Formula, Space group, System, observed, Functional, Remark, Result
AsSbSTe₂, -, "2D sheet, biaxially strained in plane by +0.8%", -, r2SCAN+D3(BJ), doubtful, ionization energy 5.9 eV
Sr2RuNbO6, I4/m, -, -, r²SCAN, -, density of states within about 0.2 eV of the Fermi level 0.292 states/eV per atom; spin polarisation near the Fermi level -99.65 %; largest spin moment on one atom 0.802 μB
PbBr₂, "Cmce, orthorhombic", -, "PbBr2 (Pnma): optical gap = 3.97 eV (8 K, polarized reflectance)", GW (G0W0@PBE), doubtful: a label or description may not fit the structure that was computed, calculated band gap 3.7 eV
Cd₃Cu₂P₁₀, "R3m, rhombohedral", uniaxially strained by -1% along [1-100], -, WC, -, hole mass (harmonic mean over directions) 0.303 m_e
PdTiSi₂, "P2₁/m, monoclinic", "(100) biaxial strain, ε_∥ = +2.4%, ε_⊥ = 0", -, LDA, -, "density of states within about 0.2 eV of the Fermi level 0.344 states/eV per atom; energy relative to the unstrained cell 16.39 meV/atom; mean in-plane stress, positive in tension 7.163 GPa"
Sn₃SiO₈, "Cmmm, orthorhombic", -, -, PBEsol, -, volume 11 Å³ per atom
Sn₃ZrS₈, -, "2D sheet, uniaxial strain ε_yy = +0.75%, y in-plane and ⊥ shortest lattice vector", -, MACE-MPA-0 (machine-learned potential), -, "energy relative to the unstrained cell 0.445 meV/atom; uniaxial stress, positive in tension 0.473 N/m"
Mg3ZnSe4, P4/mmm, -, -, r²SCAN, -, electron effective mass 0.27 electron masses
Sn₂Cu₃Ni₃, "Pm, monoclinic", uniaxially strained by -0.75% along [001], -, PBEsol, -, volume 13 Å³ per atom
AlInSb₂, "R3m, rhombohedral", "biaxial ε_∥ = +1.5%, (0001) plane", -, PBEsol, -, strain normal to the (0001) plane -0.871 %
In₂ScP₂As, "P-6m2, hexagonal", at a pressure of 3 GPa, -, PBE+D3(BJ), -, change in volume -7.326 %
Ni₄Pt₂FeMn, "C2/m, monoclinic", uniaxially strained by +1.5% along [001], -, MACE-MPA-0 (machine-learned potential), -, "energy relative to the unstrained cell 2.180 meV/atom; uniaxial stress, positive in tension 3.575 GPa"
InScN₂, "C2/m, monoclinic", "(001) biaxial strain, ε_∥ = +1%, ε_⊥ = 0", -, PBEsol, -, calculated smallest direct gap 1.379 eV
paraelectric NbLiO₃, -, "biaxial ε_∥ = -1.5%, (0001) plane", unstrained NbLiO3 (R-3c): volume = 10.29 Å³/atom (diffraction), WC, -, volume 11 Å³ per atom
TiSrGeO₅, "P2₁/c, monoclinic", "biaxial ε_∥ = +2.4%, (001) plane", unstrained TiSrGeO5 (P21/c): volume = 12.75 Å³/atom (diffraction), MACE-MPA-0+D3(BJ) (machine-learned potential), -, volume 13 Å³ per atom
Ti₂SrBaO₆, "I4mm, tetragonal", "biaxial ε_∥ = -2%, (100) plane", "Ti2SrBaO6 (alloy, Pm-3m): smallest direct gap = 3.96 eV (film, optical transmittance)", optB88-vdW, -, calculated smallest direct gap 1.754 eV